Simulation summary

With AM05, we obtain for antimony substituting for palladium (Sb_{Pd}) in L12 PdCu₃ in Pm-3m (1-in-8 replacement) (remark: doubtful: it includes the strain energy of another functional's geometry) a substitution energy of 0.31 eV.

Calculations on chalcopyrite GaAlAs₂ with rMS-RPBEl yield a calculated widest gap near the Fermi level of 1.631 eV and a calculated gap between filled and empty levels of 1.631 eV.

With r²SCAN, we obtain for MgHgSe₂ in Pna2₁ an energy of formation of -0.85 eV/atom.

Calculations on the (100) surface plane of InAl₂P₂Sb in I-4m2 (d_slab = 6.2 Å) with mBEEF yield a surface energy of 0.77 J/m2.

Calculations on Li₂MgRuO₄ in P2/m with LDA (remark: doubtful: differences from other cells or methods may come from unequal k-meshes, smearings or other settings) yield a largest spin moment on one atom of 1.371 μB.

With r²SCAN, we obtain for a (11-20) slab of LiYbPb (thickness ≈ 10 Å) (remark: doubtful) a density of states within about 0.2 eV of the Fermi level of 4.620 states/eV per atom.

With LDA, we obtain for Sn₂ZnO₃ in Pmn2₁ an energy of formation of -1.28 eV/atom.

Calculations on full-Heusler Co₂MnGa with vdW-DF-cx yield a net moment of 1.02 μB/atom. Experiment gives it a saturation moment per atom of 1.012 μB (L21 full Heusler (Cu2MnAl type), magnetometry).

Calculations on the (100) surface plane of VRu₄Ge₃ in I4/mmm (d_slab = 6.3 Å) with HSE06 yield a calculated band gap of 0.00 eV.

Calculations on B-Ta₂O₅ with r²SCAN yield a shortest distance between two atoms of 1.843 Å.

Calculations on copper substituting for cadmium (Cu_{Cd}) in CdAs₂ in I4₁22 (1-in-8 replacement) with LDA (remark: doubtful: it includes the strain energy of another functional's geometry) yield a substitution energy of 1.00 eV.

With LDA, we obtain for the (100) surface plane of TiMo₂Ga₂ in P4/mbm (d_slab = 10.0 Å) a work function of 4.57 eV.

Calculations on the (110) surface plane of CaSnO₃ in Cmcm (d_slab = 12.0 Å) with PBEsol yield an ionization energy of 5.67 eV. Experimentally, CaSnO3 (Pnma) has an ionisation energy of 8.305 eV (film, 12 nm, in situ UPS).

With HSE06, we obtain for the (110) surface plane of Zr₃Mn₂Au in P4/mmm (d_slab = 8.9 Å) (remark: doubtful: it includes the strain energy of another functional's geometry) a surface energy of 0.82 J/m2.

Calculations on a neutral vacant aluminum site (Va_{Al}) (12-fold site) in CaPd₄Al₆ in P-6m2 (33-site supercell) with PBEsol yield a density of states within about 0.4 eV of the Fermi level of 0.389 states/eV per atom.

Calculations on a neutral vacant phosphorus site (Va_{P}) (site 1 of 3) in Nb₈As₃P₅ in Cmm2 (32 atoms per supercell, pure elements as reference) with HSE06 (remark: doubtful: it includes the strain energy of another functional's geometry) yield a defect formation energy of 4.72 eV.